* H2HgGeO4 in Pmc2_1, no. 26: MACE-MPA-0 (machine-learned potential) (remark: without LO-TO splitting) highest Γ-point phonon frequency 2959 cm^-1
* monoclinic SrC2: GGA-PBE (remark: without LO-TO splitting) highest Γ-point phonon frequency 1866 cm^-1 [experiment: SrC2 (I4/mmm): highest zone-centre phonon 1850 cm⁻¹ (powder)]
* ordered Cd0.5Hg0.5S0.5Se0.5 in P3m1, no. 156, +0.8% uniaxial strain along [0001]: PBEsol+D3 (remark: without LO-TO splitting) highest Γ-point phonon frequency 283 cm^-1
* MnFeNi6 in P4/mmm, no. 123: PET-OMat-S (machine-learned potential) (remark: without LO-TO splitting) highest Γ-point phonon frequency 283 cm^-1
* HfMoCN in P3m1, no. 156: MACE-MPA-0 (machine-learned potential) (remark: without LO-TO splitting) highest Γ-point phonon frequency 484 cm^-1
* cubic Laves phase CaPd2, at 12 GPa: MACE-MPA-0 (machine-learned potential) (remark: without LO-TO splitting) highest Γ-point phonon frequency 286 cm^-1
* ordered Nb0.5Ta0.5C in P4/mmm, no. 123: PET-OMat-S (machine-learned potential) (remark: without LO-TO splitting) highest Γ-point phonon frequency 573 cm^-1
* ordered Ga0.5Al0.5Sb in R3m, no. 160, -2.25% uniaxial strain along [0001], other dimensions held: GGA-PBEsol (remark: without LO-TO splitting) highest Γ-point phonon frequency 329 cm^-1
* Ga3PSb2 in Imm2, no. 44, -1.2% biaxial strain in the (010) plane: GGA-PBEsol (remark: without LO-TO splitting) highest Γ-point phonon frequency 351 cm^-1
* NbGaBi in Cc, no. 9: PET-OMat-S (machine-learned potential) (remark: without LO-TO splitting) highest Γ-point phonon frequency 234 cm^-1
* W2MoN3 in P-6m2, no. 187, -2% biaxial strain in the (0001) plane: GGA-PBEsol (remark: without LO-TO splitting) highest Γ-point phonon frequency 530 cm^-1
* Pb2ZrHfO6 in P4mm: SevenNet-l3i5 (machine-learned potential) (remark: without LO-TO splitting) highest Γ-point phonon frequency 716 cm^-1
* VRu2NiSi2 in Pmc21: SevenNet-0 (machine-learned potential) (remark: without LO-TO splitting) highest Γ-point phonon frequency 348 cm^-1
* ordered W0.5Mo0.5O3 in P4mm, no. 99: SevenNet-0 (machine-learned potential) (remark: without LO-TO splitting) highest Γ-point phonon frequency 923 cm^-1
* ordered SnS0.5Se1.5 in C2/m, no. 12: SevenNet-0+D3(BJ) (machine-learned potential) (remark: without LO-TO splitting) highest Γ-point phonon frequency 259 cm^-1
* B2 ScAl, +3% biaxial strain in the (111) plane: GGA-PBEsol (remark: without LO-TO splitting) highest Γ-point phonon frequency 289 cm^-1
* Pb2HfTiO6 in P4/mmm: GGA-PBE (remark: without LO-TO splitting) highest Γ-point phonon frequency 717 cm^-1
* L10 TiGa, +2.4% biaxial strain in the (001) plane, other dimensions held: r2SCAN meta-GGA (remark: without LO-TO splitting) highest Γ-point phonon frequency 254 cm^-1
* Na4AuBiS4 in C2/m: PET-MAD-S 1.6 (machine-learned potential) (remark: without LO-TO splitting) highest Γ-point phonon frequency 289 cm^-1
* Ba2SnTiO6 in Pmm2, no. 25: GGA-PBE (remark: without LO-TO splitting) highest Γ-point phonon frequency 654 cm^-1
* In2PSb in R3m: MACE-MPA-0 (machine-learned potential) (remark: without LO-TO splitting) highest Γ-point phonon frequency 277 cm^-1
* ordered Sn0.125Si0.875 in Amm2, no. 38, +2% biaxial strain in the (001) plane: r2SCAN meta-GGA (remark: without LO-TO splitting) highest Γ-point phonon frequency 480 cm^-1
* CaH2 in Pnma, no. 62, on the lattice of SrH2: GGA-PBEsol (remark: without LO-TO splitting) highest Γ-point phonon frequency 931 cm^-1
* WVO4 in Cmmm, no. 65: SevenNet-0 (machine-learned potential) (remark: doubtful: it relaxed to a cell whose proportions differ from the given one's by over 8%; without LO-TO splitting) highest Γ-point phonon frequency 792 cm^-1